[rigid-ion Morse (force field)] monoclinic ordered Sn0.25Si0.25Ge0.5O2 in P2/m, no. 10, +2.25% shear deformation between [001] and [010] (remark: without LO-TO splitting): ω_max(Γ) = 958 cm^-1
[PET-OMat-S (machine-learned potential)] rutile MoO2 in P42/mnm, at 5 GPa, started as P-421m: mean atomic volume = 12 A^3/atom [lab value: MoO2 (P42/mnm) at ambient pressure: volume 11.02 Å³/atom (diffraction)]
[PBEsol] tetragonal Sn2TiSiO8 in I-4m2, no. 119 (remark: doubtful): mh* (harmonic average over directions) = 4.469 mₑ
[PBE] Cd8SSeTe6 in Pmm2, +0.5% biaxial strain in the (100) plane: unit-cell edge length a = 4.550 angstrom, b lattice parameter = 18.40 angstrom, lattice parameter c = 6.468 angstrom, mass per unit volume = 5.447 g cm⁻³, mean nearest-neighbour distance = 2.749 angstrom, shortest Se–neighbor distance in the first coordination shell = 2.705 angstrom
[PBEsol] AlTaO4 in C2/m, -3.6% biaxial strain in the (001) plane: d_max from O to its first coordination shell = 2.148 angstrom, perpendicular strain ε⊥ along the (001) normal = 2.400 %
[HSE06@PBE] rhombohedral In2O3 in R3m, no. 160: calculated lowest direct bandgap = 2.425 eV [lab value: In2O3 (Ia-3): band gap 2.7 eV]
[PBE+U] AuCrSiO4 in Pnma: enthalpy of formation = -1.9 eV per atom
[r²SCAN+rVV10] monoclinic ordered GeS0.25Se0.5Te0.25 in Pm, no. 6: shortest Se–neighbor distance in the first coordination shell = 2.552 angstrom, d_max from Se to its first coordination shell = 2.572 angstrom
[PBEsol] TiTaGeSi3 in C222: mean atomic volume = 14 A^3/atom
[revPBE] tetragonal ordered LaAg2Mg0.5Cd0.5 in P4/mmm, no. 123: density of states N(E) averaged over approximately EF ± 0.2 eV = 0.949 states/eV per atom
[PBEsol] monoclinic Rb3TaNb2O9 in Cm, no. 8, at the lattice parameters of K3TaNb2O9 (remark: doubtful): mh* (harmonic average over directions) = 1.855 mₑ
[MACE-MPA-0 (machine-learned potential)] tetragonal BaCa2PbS in P4/mmm, no. 123: softest optical mode frequency at q = 0 (negative if unstable) = -62.49 cm^-1
[PBE+U] triclinic Rb4VO4 in P-1, no. 2: unit-cell edge length a = 6.821 angstrom, b lattice parameter = 6.826 angstrom, lattice parameter c = 9.869 angstrom
[PBEsol] monoclinic ordered Ta0.5Nb0.5Si0.75Ge0.25 in Pm, no. 6: density of states N(E) averaged over approximately EF ± 0.2 eV = 0.401 states/eV per atom
[PBE] PbSi5Ge6 in P3m1, -1.5% uniaxial strain along [0001]: mean atomic volume = 23 A^3/atom
[PBE] CrCuHgZn in P4mm, at 8 GPa: net magnetic moment μ = 0.8 μB per atom
[PBE+SOC] monoclinic HfWSe2Te2 in P2/m, no. 10 (remark: doubtful: it includes the strain energy of another functional's geometry): enthalpy of formation = -0.5 eV per atom
[GFN1-xTB (tight binding)] In2Ga3P5 in C2: Debye temperature ΘD from the average sound velocity = 334.1 K
[PET-OMat-S (machine-learned potential)] B2 MnZn in Pm-3m, -2.4% biaxial strain in the (001) plane: E(ε) − E(0) = -1.213 meV atom⁻¹, mean biaxial stress (tension positive) = 1.020 GPa
[PET-MAD-S 1.6 (machine-learned potential)] Sc3GaO6 in R3, +3% biaxial strain in the (11-20) plane: mean atomic volume = 12 A^3/atom
[r2SCAN] LuAlTiO5 in Amm2, at 6 GPa: unit-cell edge length a = 9.937 angstrom, b lattice parameter = 3.770 angstrom, lattice parameter c = 10.06 angstrom, mass per unit volume = 5.810 g cm⁻³, mean nearest-neighbour distance = 1.909 angstrom, average distance from the Ti site to its 6 nearest neighbors = 1.994 angstrom
[PBE] hexagonal ordered Na0.5Li0.5BaP in P-62m, no. 189: mh* (harmonic average over directions) = 0.312 mₑ
[PBEsol] L12 FeNi3 in Pm-3m, +1.5% uniaxial strain along [001], other dimensions held (remark: doubtful): average electron speed at the Fermi level = 3.244 10⁵ m/s
[r²SCAN+D3(BJ)] chalcopyrite CuGaSe2: mean atomic volume = 21 A^3/atom [lab value: volume 21.76 Å³/atom (293 K, diffraction)]